Calculated properties

D022 TaPd3 [I4/mmm] was studied in EAM (force field), where its volume equals 15.7 Å3/atom. When it is measured, the volume is 15.01 Å³/atom (diffraction).
Within DFT (PBEsol), K2CdSnBr6 [R3] is found to have a density of 3.904 g/cm3, a mean nearest-neighbour distance of 2.875 Å, an a-axis length of 7.764 Å, a c-axis length of 19.28 Å and a mean distance between the potassium site and the 6 closest atoms of 3.331 Å.
Within rVV10, Hg2Te2Se3S [Cm] ((001) plane strained biaxially by +0.75%) is found to have a lowest optical phonon frequency at Γ (imaginary shown as negative) of -41.74 1/cm.
Within DFT (r2SCAN), K4SSe [R-3m] is found to have a volume of 35.8 Å3/atom.
SrCaB4C4 [I422] was studied in PET-MAD-S 1.6 (machine-learned potential), where its isotropic aggregate VS equals 5.424 km/s and its Debye characteristic temperature from elastic data equals 796.8 K.
NiRhAl2 [P4/mmm] was studied in PET-OMat-S (machine-learned potential), where its lowest optical phonon frequency at Γ (imaginary shown as negative) equals 123.7 1/cm.
Within HISS, Ti6InBi [P-6m2] is found to have a computed band gap of 0.00 eV.
Ge3SnO8 [P2/m] was studied in hybrid DFT (HSE06), where its computed smallest direct gap equals 3.224 eV.
Within r2SCAN+SOC, Ag2AcScSe4 [P2/m] is found to have a volume of 25.3 Å3/atom.
Ga2Al2AsSb3 [P3m1] ((11-20) plane strained biaxially by -1%) was studied in DFT (LDA), where its density of states N(E) averaged over approximately EF ± 0.2 eV equals 0.032 states/eV per atom, its strain energy per atom equals 2.033 meV/atom and its avg. in-plane stress (+ = tension) equals -1.240 GPa.
Within DFT (r2SCAN), MgZn3CdTe5 [P1] is found to have an average electron effective mass of 0.13 m_0.
Within HSE12+SOC, TiWCAs [P6_3mc] is found to have a volume of 12.9 Å3/atom.
MoVTe4 [P-6m2] was studied in hybrid DFT (HSE06), where its computed band gap equals 0.47 eV.
Within HSE12+SOC, Mg2ScWO6 [C2/m] is found to have a computed band gap of 0.00 eV.
Within PBEsol+D3(BJ), GaAlN2 [P4/mmm] ((100) plane strained biaxially by -2%) is found to have a computed smallest direct gap of 2.333 eV.
Mg2ZnS3 [P6_3/mcm] was studied in DFT (PBEsol), where its formation energy equals -1.20 eV per atom.